Simulation summary

Ti$_2$V$_2$C$_3$N (R-3m), Fe substitutional on vanadium ($\mathrm{Fe_{V}}$), 1 in every 8 substituted by hybrid DFT (HSE06) -> electronic density of states near the Fermi level (within about 0.4 eV) 0.216 states/eV per atom
Y$_4$PtAu$_3$ (Pmm2), neutral missing Pt atom ($\mathrm{v_{Pt}}$), 32 atoms/cell by DFT (r2SCAN) -> electronic density of states near the Fermi level (within about 0.4 eV) 0.680 states/eV per atom
Nb$_6$Mo$_5$Rh (C2/m), neutral missing Mo atom ($\mathrm{v_{Mo}}$) (site 3 of 3), supercell size: 24 atoms, reference: pure elements by DFT (LDA) (remark: doubtful: it includes the strain energy of another functional's geometry) -> defect formation enthalpy ΔH$_f$ 3.01 eV
Ir$_4$Zn$_5$(110) surface (I4/mmm), t$_{film}$ = 22.5 Å by HSEsol -> electronic density of states near the Fermi level (within about 0.2 eV) 0.488 states/eV per atom
La2Pd4Ge3Si (P-4m2), Ag substituting for Pd (site 1 of 3), 1 in 16 by hybrid DFT (HSE06) -> ΔE$_{sub}$ 1.21 eV
NbTi$_2$SnS$_8$ (C2) by rVV10 -> electronic density of states near the Fermi level (within about 0.4 eV) 0.299 states/eV per atom
SrVZnF6 (P312), neutral Cu interstitial, 27-atom cell, from the pure elements by BLYP (remark: doubtful: it includes the strain energy of another functional's geometry) -> defect formation enthalpy ΔH$_f$ 2.81 eV
Co$_3$Pt$_2$Al, (110) thin film, thickness ≈ 8 Å, indexed as {110} in the underlying tetragonal cell by BLYP -> magnetization M 0.78 μ_B/atom
PbAl$_2$ZrO$_6$(10-10) surface (P-3m1), t$_{film}$ = 11.9 Å by r2SCAN+rVV10 -> calculated E$_g$^dir 2.115 eV
AgBi$_2$O$_3$F(010) surface (P2$_1$/m), t$_{film}$ = 5.3 Å by r2SCAN+D4 -> surface energy per unit area 0.60 J/m^2
ZnInGeAs$_3$(010) surface (Cm), t$_{film}$ = 6.1 Å by DFT (PBEsol) -> surface energy per unit area 0.64 J/m^2
MgGa (Cmcm) by DFT (PBEsol) -> calculated energy gap 0.00 eV
Sr$_3$Pd$_2$As$_3$(110) surface (Cmcm), t$_{film}$ = 8.1 Å by DFT (PBEsol) -> surface energy per unit area 1.02 J/m^2
Al$_5$As$_3$Sb$_2$ (Cm), Bi substitutional on Sb ($\mathrm{Bi_{Sb}}$) (site 1 of 2), 1 in every 6 substituted by DFT (r2SCAN) -> calculated largest gap near E$_F$ 1.281 eV, calculated gap between the highest occupied and lowest unoccupied levels 1.281 eV
YRhBi$_2$ (P4/nmm), neutral missing Y atom ($\mathrm{v_{Y}}$), supercell size: 32 atoms, reference: pure elements by DFT (PBEsol) (remark: doubtful) -> defect formation enthalpy ΔH$_f$ 2.94 eV
ScBi$_2$S$_4$Cl(010) surface (C2/m), t$_{film}$ = 5.9 Å by hybrid DFT (HSE06) -> E$_{vac}$ − E$_{VBM}$ 6.10 eV
Ge$_2$Si$_3$ (I4$_1$), neutral Li at an interstitial site ($\mathrm{Li_{i}}$), 40-atom simulation cell, Ge-rich chemical potentials by hybrid DFT (HSE06) (remark: doubtful: it includes the strain energy of another functional's geometry) -> defect formation enthalpy ΔH$_f$ 0.55 eV
GaAlNP (P3m1) by PET-OMat-S (machine-learned potential) -> lowest zone-centre optic mode frequency (negative when imaginary) 107.5 cm⁻¹
Mn$_2$Cr$_3$GaS$_8$ (R-3m), neutral Cr on the Mn site ($\mathrm{Cr_{Mn}}$), 28 atoms/cell by PBEsol+DMFT -> largest long-lived d-shell local moment in the paramagnetic state 4.634 μ_B, max. d-shell μ$_{inst}$ 4.676 μ_B
Cd$_3$Zn$_2$Te$_5$ (Cm) by hybrid DFT (HSE06) -> calculated E$_g$^dir 1.670 eV; vs experiment: Zn0.40Cd0.60Te (alloy, F-43m): band gap = 1.84 eV (film, 4.5 K, exciton photoluminescence plus binding energy)
MgAg$_3$Ga$_3$, (10-11) thin film, around 13 Å in thickness, indices relative to the ordered structure's axes by DFT (PBEsol) -> lattice constant a 8.321 Å, b-axis length 9.863 Å, mean nearest-neighbor separation 2.630 Å, height difference Δz between the highest and lowest atoms 9.799 Å
Ni$_2$In$_3$ (P-3m1), Cu substitutional on In ($\mathrm{Cu_{In}}$) (11-fold site), 1 in every 18 substituted by GAM (remark: doubtful: it includes the strain energy of another functional's geometry) -> ΔE$_{sub}$ 0.78 eV
Mo$_2$Se$_8$TiW (Pmm2, orthorhombic), neutral Se vacancy defect (next to 2 Mo and 1 Ti), relative to the pure elements, supercell of 24 atoms by optB88-vdW (remark: doubtful: it includes the strain energy of another functional's geometry) -> defect formation enthalpy ΔH$_f$ 2.24 eV
Hf$_2$ZrTiSe$_8$, two-dimensional crystal by hybrid DFT (HSE06) -> E$_{vac}$ − E$_{VBM}$ 6.03 eV
Ra$_2$PbTeO$_6$(110) surface (Fm-3m), t$_{film}$ = 12.3 Å by HISS (remark: doubtful: it includes the strain energy of another functional's geometry) -> surface energy per unit area 0.61 J/m^2
BaGa3Si (I4mm) by hybrid DFT (HSE06) -> electronic density of states near the Fermi level (within about 0.4 eV) 0.206 states/eV per atom
GaAl$_4$P$_4$Sb (Cm), neutral missing P atom ($\mathrm{v_{P}}$) (site 1 of 4), supercell size: 30 atoms, reference: pure elements by DFT (r2SCAN) -> defect formation enthalpy ΔH$_f$ 4.47 eV
Mo$_3$Ge$_4$Si$_2$ (C2/m), Ga substitutional on Ge ($\mathrm{Ga_{Ge}}$) (next to 3 Ge, 5 Mo and 2 Si), 1 in every 12 substituted by r2SCAN+SOC -> electronic density of states near the Fermi level (within about 0.4 eV) 0.226 states/eV per atom
BaSn2O3 (C2), neutral Ba vacancy (4-fold site), 36-atom cell, from the pure elements by hybrid DFT (HSE06) (remark: doubtful: it includes the strain energy of another functional's geometry) -> defect formation enthalpy ΔH$_f$ 7.16 eV
LaPtInGa2 (P4/nmm), (100) surface, 8.8 Å film by DFT (PBEsol) -> electronic density of states near the Fermi level (within about 0.2 eV) 0.609 states/eV per atom
Hf2GaN (R-3m) by DFT (PBEsol) (remark: without LO-TO splitting) -> ω$_{max}$(Γ) 545 cm⁻¹
NbV$_2$Ga$_2$(001) surface (C2/m), t$_{film}$ = 4.8 Å by hybrid DFT (HSE06) -> calculated energy gap 0.00 eV